Calculations on Zn2SSe (space group #115) ((001) plane strained biaxially by -1%) with HSE06@PBE yield a theoretical minimum direct energy gap of 2.516 eV. With PBEsol, we obtain for HfGeSi2O8 (space group I-4m2) (remark: without LO-TO splitting) a highest-frequency Γ mode without LO–TO splitting of 1067 cm⁻¹. With PET-OMat-S (machine-learned potential), we obtain for wurtzite InP (+4.5% axial strain in the [0001] direction) (remark: without LO-TO splitting) a highest-frequency Γ mode without LO–TO splitting of 291 cm⁻¹. Experiment gives unstrained InP (zincblende, F-43m) a highest zone-centre phonon of 308.2 cm⁻¹ (4.2 K, quoted from earlier work). Calculations on PdNiSi2 (space group P4mm) with PET-OMat-S (machine-learned potential) yield a C44 of 85.94 GPa and an isotropic Poisson ratio (VRH) of 0.351. With LDA, we obtain for ZrW2Mo (space group #10) ([001]–[010] shear strain: +3%) a density of states within about 0.2 eV of the Fermi energy of 0.777 states/eV per atom and a mean Fermi velocity ⟨vF⟩ of 5.005 10⁵ m/s. With revPBE, we obtain for LiTaO3 (space group #15) a volume per atom of 12.9 Å³ per atom. As measured, LiTaO3 (R3c) has a volume of 10.56 Å³/atom (diffraction). With RPBE, we obtain for LiCaGaP2 (space group #119) a volume per atom of 19.6 Å³ per atom. With r²SCAN, we obtain for Ga4PAs2Sb (space group #25) (remark: doubtful) an orientationally averaged effective hole mass (harmonic average) of 0.126 m₀. Calculations on rock-salt RbI (space group Fm-3m) with PBEsol yield a volume per atom of 48.6 Å³ per atom. In the lab, it shows a volume of 49.47 Å³/atom (diffraction). With PBE, we obtain for Se (space group #51) (remark: doubtful) a mean Fermi velocity ⟨vF⟩ of 9.122 10⁵ m/s. Calculations on SnSiO4 (space group #20) with MACE-MPA-0+D3(BJ) (machine-learned potential) yield a volume per atom of 16.0 Å³ per atom. With PBE, we obtain for Rh (space group #225) a C44 of 186.4 GPa, an isotropic Poisson ratio (VRH) of 0.251, an aggregate compressional wave velocity VP of 6.173 km s⁻¹, a transverse sound velocity vt of the polycrystalline aggregate of 3.560 km s⁻¹ and an elastic-constant Debye temperature TD of 488.6 K. In the lab, Rh (Fm-3m) shows a C44 of 184.1 GPa (single crystal, 300 K), a Poisson's ratio of 0.26 (fcc), a longitudinal speed of sound of 6.194 km/s (298 K), a transverse speed of sound of 3.64 km/s and a Debye temperature of 480 K (compiled low-temperature limit). Calculations on an atomically thin sheet of NaSbSeTe (uniaxially strained by +2.4% along a shortest lattice vector) with rev-vdW-DF2 yield an electron affinity χ of 4.62 eV. Calculations on WTiO4 (space group #65) (at a pressure of 6 GPa) with PBEsol yield a first-shell W bond distance (max.) of 2.004 Å and a dilatation ΔV/V of -2.196 %. With PBEsol, we obtain for Al2MoO6 (space group #162) an electron effective mass of 1.64 m₀. Calculations on TaVS5 (space group I4mm) (at 3 GPa) with PBEsol yield a unit-cell edge length a of 6.245 Å, a c of 10.54 Å, a theoretical density of 3.168 g/cm³, an average nearest-neighbor distance of 2.179 Å, a shortest V nearest-neighbour distance of 2.116 Å and a first-shell V bond distance (max.) of 2.202 Å.